As measured, Si3N4 (c (cubic), Fd-3m) has a band gap of 4.8 eV. We ran r²SCAN on beta-Si<sub>3</sub>N<sub>4</sub> and found that its calculated lowest direct bandgap is 5.100 eV.
When the MgZn<sub>4</sub>S<sub>5</sub>(11-20) surface (space group R3m) (3.9 Å film) is calculated with r²SCAN, the calculated lowest direct bandgap is 3.563 eV.
We ran HSE on the (100) surface of CdHg4S5 (space group Imm2) (8.3 Å film) and found that its calculated lowest direct bandgap is 1.738 eV.
In experiments on InSe (P-6m2), the optical gap is 1.9 eV (film, 2 layers, 300 K, photoluminescence). When a two-dimensional crystal of epsilon-InSe (3 layers) is calculated with r2SCAN+D3(BJ), the calculated lowest direct bandgap is 1.254 eV.
We ran HSE06@PBE on the GaAl<sub>2</sub>As<sub>3</sub>(1 0 0) surface (space group I-4m2) (6.1 Å film) and found that its calculated lowest direct bandgap is 1.349 eV.
Measurements on MgZnO2 (alloy, P63mc) find a band gap of 4.5 eV (film). When the MgZnO<sub>2</sub>(11-20) surface (space group R3m) (8.1 Å film) is calculated with HSE03, the calculated lowest direct bandgap is 3.196 eV.
We ran GGA-PBE on the cryolite-type Na<sub>3</sub>ScCl<sub>6</sub>(0 1 0) surface (3.6 Å film) and found that its calculated lowest direct bandgap is 2.275 eV.
When a sheet of SrFI (space group P4/nmm) (2 layers) is calculated with DFT-LDA, the calculated lowest direct bandgap is 4.169 eV.
When AlBN<sub>2</sub> (space group P3m1) is calculated with PBE0@PBE, the calculated lowest direct bandgap is 6.813 eV.
When the HfGeO<sub>4</sub>(0 1 0) surface (space group Cmmm) (10.0 Å film) is calculated with HSE06@PBE, the calculated lowest direct bandgap is 2.595 eV.
When a thin film exposing the (11-20) face of BaSrO<sub>2</sub> (about 8 Å thick ({110} on the underlying cubic axes)) is calculated with HSE06@PBE, the calculated lowest direct bandgap is 3.084 eV.
When Ga0.6In0.4P (alloy, F-43m) is measured, the optical gap is 1.85 eV (continuous film 3-3.5 nm thick on GaP(111), ion-implanted and annealed, light absorption edge extrapolation). When the In<sub>2</sub>Ga<sub>3</sub>P<sub>5</sub>(1 0 0) surface (space group Imm2) (6.0 Å film) is calculated with WC, the calculated lowest direct bandgap is 0.842 eV.
We ran RPBE on the HgZnSSe(11-20) surface (space group P3m1) (10.1 Å film) and found that its calculated lowest direct bandgap is 1.412 eV.
In experiments on bulk ZrTiO4 (alloy, Pbcn), the band gap is 3.65 eV (diffuse reflectance at room temperature). When the ZrTiO<sub>4</sub>(1 0 0) surface (space group I-4m2) (3.9 Å film) is calculated with HSE, the calculated lowest direct bandgap is 5.477 eV.
When a sheet of MoSTe (space group R3m) (1 layer) is calculated with r²SCAN, the calculated lowest direct bandgap is 1.506 eV.
We ran HSE06@PBE on the SnGeTe<sub>2</sub>(0 1 0) surface (space group Cm) (10.7 Å film) and found that its calculated lowest direct bandgap is 0.947 eV.
Measurements on ZnO (P63mc) find a band gap of 3.34 eV. When rock-salt ZnO (space group Fm-3m) is calculated with HSE06@PBE, the calculated lowest direct bandgap is 3.848 eV.
When bulk CsCl (Pm-3m) is measured, the band gap is 8.2 eV. When the rock-salt CsCl(1 1 0) surface (space group Fm-3m) (14.6 Å film) is calculated with HSE, the calculated lowest direct bandgap is 5.435 eV.
We ran HSE on a two-dimensional crystal of GeC (space group P6<sub>3</sub>/mmc) (2 layers) and found that its calculated lowest direct bandgap is 1.833 eV.
When the InAlPAs(11-20) surface (space group R3m) (16.3 Å film) is calculated with HSE06@PBE, the calculated lowest direct bandgap is 1.804 eV.
Experiment gives bulk AlAs (phase not stated) a smallest direct gap of 3.1 eV (2 K). We ran HSE on the WZ AlAs(10-10) surface (6.9 Å film) and found that its calculated lowest direct bandgap is 2.492 eV.
When the In<sub>2</sub>GaAl<sub>2</sub>P<sub>5</sub>(11-20) surface (space group R3m) (8.0 Å film) is calculated with r2SCAN0, the calculated lowest direct bandgap is 3.205 eV.
We ran GGA-PBE on the In<sub>2</sub>PSb(11-20) surface (space group R3m) (8.7 Å film) and found that its calculated lowest direct bandgap is 0.939 eV.
When a (0001) film of MgTiO3 (about 9 Å thick, with Ge for the outermost Ti) is calculated with GGA-PBE, the calculated lowest direct bandgap is 3.482 eV.